Computed values

According to MACE-MPA-0 (machine-learned potential), AlO6ScY2 [P-6m2, No. 187] (-0.5% biaxial strain in the (0001) plane) has a volume of 13 Å3/atom. According to rVV10, MoSSe [P-6m2, No. 187] has a volume of 20 Å3/atom. At the MACE-MPA-0 (machine-learned potential) level, L12 AlPt3 shows a volume of 15 Å3/atom. In the lab, unstrained BiSbO4 (C2/c) shows a volume of 12.86 Å³/atom (293 K, diffraction). At the LDA level, BiSbO4 [Cmmm] (-0.8% biaxial strain in the (001) plane) shows a volume of 14 Å3/atom. At the PET-OMat-S (machine-learned potential) level, B2Fe5Si [I4/mcm, No. 140] (+1.5% uniaxial strain along [001]) shows a volume of 10 Å3/atom. At the PBEsol level, YAg2B2C [I4/mmm] shows a volume of 13 Å3/atom. According to PBEsol, LuO3Y [P3m1, No. 156] (+1.6% uniaxial strain along [0001]) has a volume of 13 Å3/atom. As measured, unstrained NiAl (Pm-3m) has a volume of 11.96 Å³/atom (diffraction). At the MEAM (force field) level, beta-nickel monoaluminide (+0.5% biaxial strain in the (001) plane) shows a volume of 12 Å3/atom. At the PBE level, FeMnNi2 [Pmmm, No. 47] (-1.2% uniaxial strain along [001]) shows a volume of 12 Å3/atom. According to AM05, NiRuSi4 [P4/mmm, No. 123] has a volume of 14 Å3/atom. According to GFN1-xTB (tight binding), As6B5Ga [Pmm2, No. 25] (-1% uniaxial strain along [001]) has a volume of 15 Å3/atom. At the r2SCAN level, Ga2Ru [Fddd, No. 70] shows a volume of 14 Å3/atom. According to PBEsol, GeSiTaTi [Pmmm, No. 47] (-2% biaxial strain in the (001) plane) has a volume of 15 Å3/atom. In the lab, Nb2O5 (C2/c) shows a volume of 11.91 Å³/atom (diffraction). At the MACE-MPA-0 (machine-learned potential) level, diniobium pentoxide [Cmmm, No. 65] shows a volume of 14 Å3/atom. At the PBEsol level, CuPt-ordered InGaSb2 [R3m] (+2% biaxial strain in the (0001) plane) shows a volume of 32 Å3/atom. At the CHGNet 0.3.0+D3(BJ) (machine-learned potential) level, AlBNP [P-6m2] (+1% uniaxial strain along [11-20]) shows a volume of 15 Å3/atom. According to PBE, Al2Ga4P3Sb3 [P-4m2, No. 115] (-2.4% uniaxial strain along [110]) has a volume of 25 Å3/atom. According to PBE, Al3Ga2P3Sb2 [R3m, No. 160] has a volume of 24 Å3/atom. According to PBE+D3(BJ), SiSSe [P3m1] has a volume of 19 Å3/atom. At the MACE-MPA-0 (machine-learned potential) level, Mo2Cu [P-3m1] shows a volume of 15 Å3/atom. According to PBEsol, SnGe2SiO8 [Pm] (-4.5% uniaxial strain along [010]) has a volume of 10 Å3/atom. At the PBEsol level, Cl2CsITi [P4/mmm, No. 123] (-2.25% uniaxial strain along [100]) shows a volume of 29 Å3/atom. According to PBE, Hf2NbO8Zr [Pmm2, No. 25] has a volume of 11 Å3/atom. At the PET-OMat-S (machine-learned potential) level, PdPt3Si4 [Pm, No. 6] shows a volume of 15 Å3/atom. At the PBE+D3(BJ) level, HfSnSe3Te [Cm] (+3% biaxial strain in the (100) plane) shows a volume of 27 Å3/atom. According to PBE, GeN4Si2 [Pm, No. 6] has a volume of 11 Å3/atom. In the lab, unstrained F2LiRb (C2/c) shows a volume of 15.92 Å³/atom (diffraction). At the PET-MAD-S 1.6 (machine-learned potential) level, F2LiRb [C2/c, No. 15] (+1% uniaxial strain along [100]) shows a volume of 16 Å3/atom. According to PET-OMAD-S (machine-learned potential), YInAlP3 [I4mm] has a volume of 20 Å3/atom. At the GFN1-xTB (tight binding) level, B5P3As2 [R3m] (-3% uniaxial strain along [0001]) shows a volume of 12 Å3/atom. At the PBEsol level, C4GeSi9 [Cm, No. 8] shows a volume of 14 Å3/atom. According to PBEsol, GaBP2 [R3m] (-4.5% biaxial strain in the (0001) plane) has a volume of 15 Å3/atom. At the GFN1-xTB (tight binding) level, AlGa3InN5 [P1, No. 1] (P1 order with 60% unlike pairs) shows a volume of 14 Å3/atom.